We ran PBE on KBaUTe3 (C2/m, monoclinic) and found that its volume per atom is 39 Å3/atom. We ran r2SCAN+U on Na2VF4 (Cmmm) and found that its volume per atom is 14 Å3/atom. We ran r2SCAN+rVV10 on ZnPt3O6 (Cmmm, orthorhombic) and found that its volume per atom is 11 Å3/atom. We ran PBE on K4PdSn4 (P4_2/n, tetragonal) and found that its volume per atom is 38 Å3/atom. When TlY3F10 (Fm-3m, cubic) is calculated with r2SCANh, the volume per atom is 14 Å3/atom. We ran r2SCAN on Tl2Sn2S5 (R3, rhombohedral) and found that its volume per atom is 30 Å3/atom. When Tl2Sn2S5 (C2/c) is measured, the volume is 25.97 Å³/atom (diffraction). When spinel tricobalt tetroxide is calculated with r2SCAN+U+rVV10, the volume per atom is 9 Å3/atom. When it is measured, the volume is 9.43 Å³/atom (296 K, diffraction). When MnVCl6 (Fdd2, orthorhombic) is calculated with PBE, the volume per atom is 26 Å3/atom. When K3VO4 (tripotassium vanadate) (Pmn2_1, orthorhombic) is calculated with PBE, the volume per atom is 21 Å3/atom. As measured, K3VO4 (I-42m) has a volume of 17.82 Å³/atom (diffraction). We ran r2SCAN on NaReO4 (P3121) and found that its volume per atom is 21 Å3/atom. We ran r2SCAN on Fe4ZrN5 (I-4, tetragonal) (NM calculation) and found that its volume per atom is 10 Å3/atom. When O (oxygen) (Aea2, orthorhombic) is calculated with r2SCAN+D4, the volume per atom is 15 Å3/atom.